SnSiF (space group P-1) / r2SCAN+rVV10 / average volume per atom 21.9 Å3/atom
CdZnTe2 (space group P-4m2) / r²SCAN / average volume per atom 31.8 Å3/atom
NiMn2O4 (space group Cm) / r2SCAN+U / average volume per atom 10.7 Å3/atom [expt.: NiMn2O4 (Fd-3m): volume = 10.77 Å³/atom (diffraction)]
CoTe2 (space group P-3m1) / r2SCAN+rVV10 / average volume per atom 22.5 Å3/atom [expt.: CoTe2 (Pnnm): volume = 21.60 Å³/atom (diffraction)]
AuCrF7 (space group C2/c) / r2SCAN+U+rVV10 / average volume per atom 12.8 Å3/atom
NbVTe2 (space group P2/c) / r2SCAN+rVV10 / average volume per atom 23.2 Å3/atom
CaCuO2 (space group I41/amd) / r2SCAN+U / average volume per atom 12.1 Å3/atom
SiOI2 (space group Pna21) / r²SCAN / average volume per atom 36.8 Å3/atom
Y2Mg2RuIr4Zn3 (space group Pm) / r²SCAN / average volume per atom 16.8 Å3/atom
CrReF7 (space group P21) / r2SCAN+U+rVV10 / average volume per atom 13.3 Å3/atom
GdHBr (space group R3m) / r2SCAN+rVV10 / average volume per atom 20.3 Å3/atom
NiPd6InTe (space group P4/mmm) / r²SCAN / average volume per atom 16.6 Å3/atom
InMoO3 (space group P-1) / r²SCAN / average volume per atom 12.7 Å3/atom
BiRuTaO7 (space group P-1) / r2SCAN+rVV10 / average volume per atom 12.6 Å3/atom
LaMoN3 (space group Ama2) / r²SCAN / average volume per atom 13.8 Å3/atom
PbTi11N11 (space group P4/nmm) / r²SCAN / average volume per atom 10.9 Å3/atom